Computed values

crystal & symmetry & case & method & remark & result & measured \\
\hline
hexagonal Al$_{2}$Cu$_{3}$Y & No. 191 & neutral Al-on-Cu antisite defect (Al$_{Cu}$), 54-atom host supercell & rMS-RPBEl & - & electronic density of states near the Fermi level (within about 0.4 eV) 0.415 states/eV per atom & - \\
Mg7Zn & P-6m2 & neutral Mg-on-Zn antisite, 48-atom cell & r²SCAN & doubtful & electronic density of states near the Fermi level (within about 0.4 eV) 0.308 states/eV per atom & - \\
Sn3GeS4Se2Te2 & Cm & - & DFT-LDA & - & electronic density of states near the Fermi level (within about 0.4 eV) 0.146 states/eV per atom & - \\
tetragonal Cu$_{2}$HfSn$_{4}$Zr & No. 99 & neutral Cu self-interstitial (Cu$_{i}$), 32-atom host supercell & GGA-PBEsol & - & electronic density of states near the Fermi level (within about 0.4 eV) 0.386 states/eV per atom & - \\
orthorhombic Ga$_{5}$Pd$_{2}$Sr & No. 71 & La atom occupying a Sr lattice site (La$_{Sr}$), 1 in every 4 substituted & rMS-RPBEl & - & electronic density of states near the Fermi level (within about 0.4 eV) 0.305 states/eV per atom & - \\
trigonal Al$_{3}$GeIrSnY$_{3}$ & No. 143 & neutral Al vacancy (V$_{Al}$), 27-atom host supercell & GGA-PBEsol & - & electronic density of states near the Fermi level (within about 0.4 eV) 0.358 states/eV per atom & - \\
tetragonal CaCs$_{4}$F$_{5}$ & No. 87 & - & r2SCAN+SOC & - & electronic density of states near the Fermi level (within about 0.4 eV) 0.151 states/eV per atom & - \\
trigonal BGa$_{2}$Mg$_{3}$Ru$_{3}$ & No. 157 & Si atom occupying a Ga lattice site (Si$_{Ga}$), 1 in every 6 substituted & GGA-PBEsol & - & electronic density of states near the Fermi level (within about 0.4 eV) 0.464 states/eV per atom & - \\
tetragonal CuMoNb$_{2}$ & No. 123 & W atom occupying a Mo lattice site (W$_{Mo}$), 1 in every 8 substituted & GGA-PBEsol & - & electronic density of states near the Fermi level (within about 0.4 eV) 0.750 states/eV per atom & - \\
mitrofanovite Pt$_{3}$Te$_{4}$ & - & - & r²SCAN & - & electronic density of states near the Fermi level (within about 0.4 eV) 0.311 states/eV per atom & - \\
cubic CuO$_{4}$Rh$_{2}$ & No. 227 & - & WC & - & electronic density of states near the Fermi level (within about 0.4 eV) 0.912 states/eV per atom; spin polarization near the Fermi level -12.22 %; largest local magnetic moment (spin contribution) 0.151 Bohr magnetons & CuO4Rh2 (tetragonally distorted spinel, I41/amd): ordered moment = 0.56 μB (powder, for Cu, 4 K, neutron scattering) \\
trigonal HgPSb & No. 156 & - & DFT-LDA & - & electronic density of states near the Fermi level (within about 0.4 eV) 0.314 states/eV per atom & - \\
cubic CoNi$_{5}$S$_{8}$ & No. 216 & Se atom occupying a S lattice site (Se$_{S}$) (next to 4 Ni), dopant: Se, 12.5% & r2SCAN+rVV10 & - & electronic density of states near the Fermi level (within about 0.4 eV) 0.541 states/eV per atom & - \\
orthorhombic Ca$_{2}$Ir$_{3}$PtSi$_{4}$ & No. 21 & Fe atom occupying an Ir lattice site (Fe$_{Ir}$) (4-fold site), 1 in every 9 substituted & r²SCAN & - & electronic density of states near the Fermi level (within about 0.4 eV) 0.452 states/eV per atom & - \\
tetragonal CN$_{4}$Ti$_{8}$ & No. 115 & Nb atom occupying a Ti lattice site (Nb$_{Ti}$) (site 4 of 4), 1 in every 16 substituted & r²SCAN & - & electronic density of states near the Fermi level (within about 0.4 eV) 0.524 states/eV per atom & - \\
tetragonal AsCu$_{2}$NiS$_{4}$ & No. 121 & Zn atom occupying a Cu lattice site (Zn$_{Cu}$), 1 in every 8 substituted & GGA-PBEsol & - & electronic density of states near the Fermi level (within about 0.4 eV) 0.520 states/eV per atom & - \\
orthorhombic Mo$_{2}$S$_{8}$TiW & No. 44 & neutral S-on-Mo antisite defect (S$_{Mo}$), 24-atom host supercell & GFN1-xTB (tight binding) & doubtful: it relaxed to a cell whose proportions differ from the given one's by over 8% & electronic density of states near the Fermi level (within about 0.4 eV) 0.455 states/eV per atom & - \\
tetragonal H$_{4}$Na$_{2}$Ni & No. 139 & neutral Na vacancy (V$_{Na}$), 35-atom host supercell & HSE & - & electronic density of states near the Fermi level (within about 0.4 eV) 0.108 states/eV per atom & - \\
rhombohedral Mo$_{3}$N$_{2}$ & No. 166 & O atom occupying a N lattice site (O$_{N}$), 1 in every 14 substituted & HSE & - & electronic density of states near the Fermi level (within about 0.4 eV) 0.406 states/eV per atom & - \\
tetragonal C$_{2}$NZr$_{6}$ & No. 136 & - & r²SCAN & - & electronic density of states near the Fermi level (within about 0.4 eV) 0.579 states/eV per atom & - \\
tetragonal Al$_{5}$HfIr & No. 123 & - & SG4 & - & electronic density of states near the Fermi level (within about 0.4 eV) 0.343 states/eV per atom & - \\
monoclinic SbSe$_{4}$Y$_{5}$ & No. 12 & - & GGA-PBEsol & - & electronic density of states near the Fermi level (within about 0.4 eV) 0.472 states/eV per atom & - \\
orthorhombic CaO$_{6}$Pb$_{2}$Pt & No. 65 & neutral H in an interstitial position (H$_{i}$), 30-atom host supercell & vdW-DF2 & - & electronic density of states near the Fermi level (within about 0.4 eV) 0.107 states/eV per atom & - \\
monoclinic Au$_{9}$Bi$_{2}$La & No. 12 & - & r²SCAN & - & electronic density of states near the Fermi level (within about 0.4 eV) 0.410 states/eV per atom & - \\